PET-OMAD-S (machine-learned potential) run on Hf2PdCu3 in P4mm finished: atomic volume = 15.2 A^3/atom
r2SCAN meta-GGA run on Sc4AsSb2Bi in P2/m finished: atomic volume = 24.6 A^3/atom
HISS+SOC run on HfTaV in Imma (remark: doubtful: the cells may be in different spin or electronic states, so their differences needn't come from the stated change) finished: atomic volume = 18.4 A^3/atom
DFT (PBEsol) run on NbZr2CN2 in I4mm finished: atomic volume = 11.6 A^3/atom
GAM run on CeCuGe in P63/mmc (remark: doubtful: it relaxed to a cell whose proportions differ from the given one's by over 8%) finished: atomic volume = 21.4 A^3/atom; vs experiment: volume 21.28 Å³/atom (diffraction)
r2SCAN+SOC run on PdAuAgIn in P42/mmc finished: atomic volume = 17.3 A^3/atom
r2SCAN+rVV10 run on Ni2RhAl in P4/mmm finished: atomic volume = 11.9 A^3/atom
r2SCAN meta-GGA run on TaIrCu in Imm2 finished: atomic volume = 14.5 A^3/atom
PET-OMat-S (machine-learned potential) run on CuB2O4 in C2/c (remark: not the ground state) finished: atomic volume = 8.3 A^3/atom; vs experiment: CuB2O4 (I-42d): volume 8.82 Å³/atom (diffraction)
HSE06 hybrid DFT run on Mg3BN3 in P63/mmc, -3% biaxial strain in the (0001) plane finished: atomic volume = 11.8 A^3/atom; vs experiment: unstrained Mg3BN3 (P63/mmc): volume 12.46 Å³/atom (diffraction)
DFT-LDA run on hexagonal La2O3 in P-3m1 finished: atomic volume = 15.6 A^3/atom; vs experiment: La2O3 (Ia-3): volume 18.62 Å³/atom (diffraction)
DFT (PBEsol) run on Mg2CdZn3Se6 in P3m1 finished: atomic volume = 24.5 A^3/atom
r2SCAN meta-GGA run on Rb2TlInO4 in P2/m, ε_biax = -2% in the (010) plane finished: atomic volume = 15.8 A^3/atom
optB88-vdW run on BaSr2ZrAl2O9 in P-3m1 finished: atomic volume = 12.6 A^3/atom
MACE-MPA-0+D3(BJ) (machine-learned potential) run on MgSiPSb in Cc finished: atomic volume = 24.4 A^3/atom
MACE-MPA-0 (machine-learned potential) run on VCo in Pm-3m finished: atomic volume = 12.0 A^3/atom
r2SCAN meta-GGA run on B2AsN in P-4m2, ε_biax = +1% in the (001) plane finished: atomic volume = 9.7 A^3/atom
PET-MAD-S 1.6 (machine-learned potential) run on TiTa3 in P4/nmm finished: atomic volume = 17.9 A^3/atom
HSE06 hybrid DFT run on InAl2NAs2 in Cm finished: atomic volume = 19.3 A^3/atom
DFT-LDA run on MgCN2 in R-3m finished: atomic volume = 10.6 A^3/atom
r2SCAN+SOC run on Ag2CuSbS4 in I-42m finished: atomic volume = 22.4 A^3/atom
DFT (PBEsol) run on Zn2PBr in I-42d finished: atomic volume = 22.9 A^3/atom
WC run on Mg4RhAg in P4/mmm finished: atomic volume = 17.9 A^3/atom
DFT (PBEsol) run on CdS in P42/mnm, -3.6% uniaxial strain along [110] finished: atomic volume = 25.6 A^3/atom; vs experiment: unstrained CdS (F-43m): volume 24.81 Å³/atom (diffraction)